Formula	Space group	Case	Theory	Result	lab value
HfRuGe	Cc, monoclinic	Bi-on-Ge substitution (Bi_Ge) (next to 3 Hf and 6 Ru), 1 of 12 replaced	r²SCAN	lattice parameter a 10.14 Å; b lattice parameter 11.63 Å; length of lattice vector c 6.760 Å; average of the 9 shortest interatomic distances from the doping site 2.798 Å; relative variation of the volume per atom 2.090 %	-
Ag3AsS4	Pmn21	Cd substituting for Ag (site 2 of 2), 1 in 12	r²SCAN	lattice parameter a 7.864 Å; b lattice parameter 6.938 Å; length of lattice vector c 6.606 Å; average of the 4 shortest interatomic distances from the doping site 2.566 Å; relative variation of the volume per atom -0.378 %	-
HoPdBi	F-43m	-	GGA-PBEsol	lattice parameter a 6.650 Å; density ρ 10.85 g/cm³; mean distance to the closest neighbouring atom 2.880 Å; separation of the closest pair of atoms 2.880 Å	a = 6.613 Å (half-Heusler (MgAgAs-type), powder X-ray diffraction)
pyrochlore iridate Y2Ir2O7	-	Se-on-O substitution (Se_O) (next to 2 Ir), 1 of 28 replaced	r²SCAN	lattice parameter a 10.28 Å; average of the 2 shortest interatomic distances from the doping site 2.268 Å; relative variation of the volume per atom 3.624 %	-